crystal & symmetry & method & elastic constant C33 [GPa] & elastic constant C44 [GPa] & elastic constant C66 [GPa] & measured \\
\hline
NaBrO3 & P213 & HSE06+D3 & 65.7 & 18.2 & 18.2 & C44 = 16.5 GPa (77 K, ultrasonic pulse superposition) \\
bcc chromium metal & - & HSE06+D3 & 285 & 121 & 121 & C44 = 99 GPa (bcc, 298 K) \\
alpha-strontium orthophosphate & - & r2SCAN+D3 & 214 & 51.1 & 50.0 & - \\
orthorhombic samarium orthoaluminate & - & rVV10 & 363 & 135 & 139 & - \\
hcp yttrium & - & revTPSS & 84.3 & 26.6 & 27.5 & C33 = 76.9 GPa (hcp, single crystal, 300 K), C44 = 24.31 GPa (hcp, single crystal, 300 K, adiabatic), C66 = 24.7 GPa \\
B2 cobalt aluminide & - & RPBE & 286 & 136 & 136 & - \\
alpha-iron(III) oxide & - & r2SCAN & 311 & 81.3 & 91.9 & C33 = 299.2 GPa (single crystal, 298 K, ultrasonic), C44 = 85 GPa (hematite, single crystal, 298 K, sample quality questionable), C66 = 93.5 GPa (hematite, single crystal) \\
GdB6 (gadolinium hexaboride) & #221 & LAK & 486 & 52.8 & 52.8 & C44 = 42 GPa (single crystal, 200 K, ultrasonic) \\
jamesonite Pb4FeSb6S14 & - & r2SCAN+rVV10 & 59.9 & 23.7 & 12.3 & - \\
β-potassium sulphate & - & PBE0 & 49.0 & 7.8 & 17.6 & - \\
zhangpeishanite (barium chloride fluoride) & - & HSE06+D3 & 70.6 & 21.4 & 26.3 & C33 = 65.6 GPa (sound velocities), C44 = 20.4 GPa (sound velocities), C66 = 23.8 GPa (sound velocities) \\
Cu6Sn5 & C2/c & optB88-vdW & 120 & 26.8 & 32.6 & - \\
Bi4Ge3O12 & I-43d & BEEF-vdW & 99.4 & 37.9 & 37.9 & C44 = 43.6 GPa (single crystal, 298 K) \\
rock-salt VN & Fm-3m & RPBE & 509 & 122 & 122 & VN (Fm-3m): C44 = 133 GPa (film, line-focus acoustic microscopy) \\
O'3-NaNiO2 & C2/m & BLYP & 177 & 54.6 & 72.7 & - \\
NiO (nickel(II) oxide) & #225 & HSEsol & 435 & 93.1 & 93.1 & C44 = 105 GPa (298 K, ultrasonic) \\
triclinic copper(II) tungstate & - & PBEsol & 185 & 72.1 & 72.9 & - \\
ErPdBi & F-43m & rev-vdW-DF2 & 136 & 41.1 & 41.1 & - \\
orthorhombic calcium metagermanate perovskite & - & HSEsol & 370 & 140 & 156 & - \\
Au (gold) & - & r2SCAN+D4 & 178 & 29.5 & 29.5 & C44 = 42 GPa (cubic, single crystal, 296.5 K) \\
hcp terbium metal & - & PBE & 80.4 & 22.6 & 23.6 & C33 = 72.25 GPa (α, hcp, single crystal, 300 K, adiabatic), C44 = 21.8 GPa (single crystal) \\
AlB2-type chromium diboride & - & SCAN & 414 & 144 & 270 & C33 = 343.3 GPa (single crystal, 300 K, rectangular parallelepiped resonance), C44 = 143.1 GPa (single crystal, 300 K, rectangular parallelepiped resonance), C66 = 233.2 GPa (single crystal, 300 K, rectangular parallelepiped resonance) \\
LiCaAlF6 & P-31c & vdW-DF-cx & 103 & 49.8 & 38.3 & - \\
c-hafnium(IV) nitride & - & HSE06 & 420 & 119 & 119 & - \\